Compound & Symmetry & Case & Theory & Remark & Result & measured \\
\hline
NdNiSi2 & Cmcm & - & r2SCAN & - & bulk modulus K 122 GPa & - \\
Ti$_{3}$Sr$_{2}$O$_{8}$ & C2/m, monoclinic & - & r2SCAN & - & bulk modulus K 161 GPa & - \\
SrCu4Si & Cmmm & - & r2SCAN, from the optical spectrum & - & plasma frequency of the Drude term 5.86 eV & - \\
GaGeO$_{3}$ & P$\bar{3}$1m, trigonal & - & r2SCAN & - & bulk modulus K 139 GPa & - \\
HfCu & P4/nmm & - & rev-vdW-DF2 & - & enthalpy of formation -0.17 eV per atom & - \\
Al$_{3}$CaLiN$_{4}$ & I4$_{1}$/a, tetragonal & - & Boltzmann equation in r2SCAN & - & fraction of the phonon thermal conductivity carried by interband tunneling at 300 K (r2SCAN BTE) 24.29 %; ratio of κ$_{L}$ in the most conductive direction to that in the least conductive at 300 K (Boltzmann transport, r²SCAN) 1.38; r2SCAN BTE phonon thermal conductivity κ$_{ph}$ in the direction of poorest heat conduction at 300 K 3.58 W m-1 K-1; mean relative phonon linewidth at 300 K (BTE, r2SCAN) 1.64 %; κ$_{l}$,avg at T = 300 K (r²SCAN) 4.04 W m-1 K-1 & - \\
Y$_{2}$SiSe & I4$_{1}$/amd, tetragonal & (001) face & r2SCAN & - & work function Φ 3.82 eV & - \\
PdTe4 & Pmna & - & r2SCAN & - & ratio of the second-largest to the largest principal plasma energy 0.91; solar absorption efficiency of a flat surface 37 %; T$_{vis}$ (daylight, 10 nm thick film) 17 %; plasmonic FOM (−Re ε/Im ε) at 633 nm 0.35; 633 nm reflectivity 65 %; reflectance difference between polarizations at 633 nm 16 points & - \\
In$_{4}$Sb$_{2}$S$_{9}$ & P$\bar{3}$c1, trigonal & temperature: 300, bands: hse06, doping: 19 & Boltzmann transport at a constant relaxation time (r2SCAN's bands fitted to HSE06's, with spin-orbit coupling) & - & n-type Seebeck coefficient S (10¹⁹ cm⁻³, 300 K, CRTA) -356 μV K⁻¹; conductivity mass of electrons (n = 10¹⁹ cm⁻³, T = 300 K) 0.55 m0; n-type complexity factor N$_{v}$*K* at 300 K and n = 10¹⁹ cm⁻³ 5.0; n-type PF_max (300 K, τ = 10 fs) 18.1 μW/(cm K²); maximum n-type power factor along the best axis at 300 K (τ = 10 fs) 22.1 μW/(cm K²); n-type PF_best/PF_worst at 300 K and the optimal doping for the best axis 1.4 & - \\
LiCoPO$_{5}$H & P$\bar{1}$, triclinic & (01$\bar{2}$) face, no spin & r2SCAN+U & - & surface energy σ 1.11 J/m² & - \\
Tl3AsO4 & P63 & - & r2SCAN & - & volumetric mass density 7.26 g cm⁻³; signed distance to the hull of all other phases (positive above) -91 meV per atom; E$_{coh}$ 3.75 eV per atom & - \\
Cd(C$_{6}$H$_{6}$PO$_{2}$)Cl·H$_{2}$O & C2/c, monoclinic & (100) face & r2SCAN+rVV10 & - & ionization energy 6.17 eV & - \\
orthorhombic ZnAs & - & - & strained cells' stresses (r2SCAN+rVV10) & - & P-wave modulus (AMSET input) 136 GPa & - \\
Sb$_{2}$TeS$_{2}$ & C2/m, monoclinic & - & phonons at Γ and the response to a field (r2SCAN+rVV10) & - & ħω_po 20 meV & - \\
CoP$_{2}$ & P2$_{1}$/c, monoclinic & - & r2SCAN & - & V/N 12.9 Å³ per atom & - \\
Nb$_{3}$AlN$_{4}$ & Pm$\bar{3}$m, cubic & - & PBEsol & - & calculated band-gap energy 0.00 eV & - \\
Cd$_{2}$MgSe$_{3}$ & Imm2, orthorhombic & - & r2SCAN & - & λ (r2SCAN, 0.1 holes/atom) 0.29; logarithmic average frequency of the Eliashberg function α²F(ω) from r2SCAN with 0.1 doped holes per atom 6.4 meV; r2SCAN superconducting transition temperature from anisotropic theory with 0.1 holes per atom 0.0 K; superconducting T$_{c}$ at 0.1 holes/atom (r2SCAN) 0.0 K & - \\
SnS$_{2}$ & Fd$\bar{3}$m, cubic & - & r2SCAN, of the electrons alone, at long wavelengths & - & birefringence δ 0.000; real part of the refractive index 2.539 & SnS2 (CdI2 type, P-3m1): size of the birefringence 0.69 (single crystal, at 690 nm); SnS2 (P-3m1): refractive index 2.16 (at 589 nm, least principal value) \\
γ-ZrH & P42/mmc & - & r2SCAN & - & V/N 13.1 Å³ per atom & volume 13.01 Å³/atom (diffraction) \\
zinc-blende AlAs & F-43m & - & strained cells' stresses (r2SCAN) & - & P-wave modulus (AMSET input) 136 GPa & - \\
Li2Tl & Cmcm & - & r2SCAN & - & enthalpy of formation -0.28 eV per atom & - \\
Co$_{2}$Fe$_{7}$ & P$\bar{3}$m1, trigonal & - & r2SCAN & - & net magnetic moment μ 2.45 Bohr magnetons per atom & - \\
FeSb$_{2}$O$_{6}$ & P4$_{2}$/mnm, tetragonal & - & HSE06 & - & maximum atomic magnetic moment μ$_{max}$ 3.48 μB; saturation magnetization 0.00 T; magnetic energy difference ΔE = E$_{other}$ − E$_{FM}$ (lowest-energy other order) -3 meV per magnetic atom & - \\
W$_{3}$Ti & Immm, orthorhombic & (010) face & r2SCAN & - & work function Φ 4.79 eV & - \\
ScIr2B2 & Fddd & - & r2SCAN & - & shear modulus μ 58 GPa; E-modulus 159 GPa & - \\
ScV2O6 & Cm & - & HSE06 & without scattering by spins & lattice thermal conductivity along the a axis at 300 K from the Boltzmann transport equation with HSE06 2.38 W m-1 K-1; lattice thermal conductivity along the b axis at 300 K from the Boltzmann transport equation with HSE06 3.06 W m-1 K-1; HSE06 lattice thermal conductivity κ$_{lat}$ in the c direction at 300 K from the phonon Boltzmann equation 3.09 W m-1 K-1; direction-averaged LTC in the isotopically pure limit at 300 K (phonon BTE at the HSE06 level) 2.77 W m-1 K-1; lattice thermal conductivity along the most conductive direction at 300 K from the Boltzmann transport equation with HSE06 3.49 W m-1 K-1 & - \\
PrBa$_{2}$SbO$_{6}$ & R$\bar{3}$, rhombohedral & - & r2SCANh & - & enthalpy of formation -2.84 eV per atom & - \\
Nd2IrAg & P21/m & (100) surface & PBEsol & - & work function Φ 2.81 eV & - \\
Rb3CuSe2 & R-3c & - & HSE06 & - & calculated band-gap energy 2.85 eV & - \\
Ti$_{2}$CN & R$\bar{3}$m, rhombohedral & - & phonons alone in r2SCAN, at 300 K & - & r2SCAN electron mean free path at 300 K 7.0 nm & - \\
Bi$_{4}$O$_{4}$Se$_{3}$ & Amm2, orthorhombic & - & HSE06 with spin-orbit coupling & - & proportion of Rashba-type spin texture at the VB edge calculated with HSE06 43 % & - \\
mullite-type Ga$_{4}$Bi$_{2}$O$_{9}$ & - & gap: own, wavelength: 580, thickness: 500 & r2SCAN & - & calculated absorption onset relative to the band gap 0.28 eV; calculated Kane energy E$_{P}$ of the lowest direct interband transition 0.00 eV; n at 580 nm 2.08; Δn(580 nm) 0.030 & refractive index 2.113 (at 580 nm, middle principal value, prism method) \\